With DFT (LDA), we obtain for 3R-MoS2 (R3m) (remark: without LO-TO splitting) a highest phonon wavenumber at q = 0 (without LO–TO splitting) of 470 cm⁻¹. Experimentally, MoS2 (P63/mmc) has a highest zone-centre phonon of 470 cm⁻¹ (300 K, infrared reflectivity).

Calculations on Zr$_{3}$Si$_{5}$Ge$_{8}$ (Pmm2, orthorhombic) with DFT (r2SCAN) (remark: doubtful: it includes the strain energy of another functional's geometry) yield a formation energy from the elements of 0.21 eV atom⁻¹.

Calculations on a sheet of ZrSnS4 (+2.4% uniaxial strain in its plane, at right angles to a shortest lattice vector, other dimensions held) with PET-MAD-S 1.6 (machine-learned potential) (remark: without LO-TO splitting) yield a highest phonon wavenumber at q = 0 (without LO–TO splitting) of 344 cm⁻¹.

Calculations on GeSi4C5 (R3m) (on the lattice of SnSi4C5) with GFN1-xTB (tight binding) yield a direction-averaged hole mass m$_{h}$ (harmonic mean) of 0.875 m0.

With DFT (PBEsol), we obtain for MnTaGe$_{4}$ (C2/m, monoclinic) (+2.4% uniaxial strain along [010]) a N(E) within ~0.2 eV of E$_{F}$ of 0.388 states/eV per atom, a spin polarisation near the Fermi level of 10.19 %, a highest spin magnetic moment among all atomic sites of 1.484 μB, a ΔE vs. the undeformed cell of 4.013 meV per atom and a uniaxial stress σ (positive in tension) of 3.835 GPa.

With DFT (PBEsol), we obtain for GeSi$_{5}$ (C2/m, monoclinic) (-1% uniaxial strain along [001]) a lattice constant a of 6.689 angstrom, a unit cell dimension b of 11.59 angstrom, a c-axis lattice parameter of 6.311 angstrom, a density of 2.893 g cm⁻³, an average distance from each atom to its closest neighbor of 2.354 angstrom and a minimum first-shell distance around Ge of 2.390 angstrom.

Calculations on V$_{2}$TiWSi$_{4}$ (Pmm2, orthorhombic) with DFT (r2SCAN) yield a N(E) within ~0.2 eV of E$_{F}$ of 0.436 states/eV per atom.

Calculations on ordered Na$_{0.5}$Li$_{0.5}$BiO$_{3}$ (R3, rhombohedral) with DFT (PBEsol) yield a lattice constant a of 5.529 angstrom, a c-axis lattice parameter of 14.29 angstrom, a density of 7.164 g cm⁻³ and an average distance from each atom to its closest neighbor of 2.114 angstrom.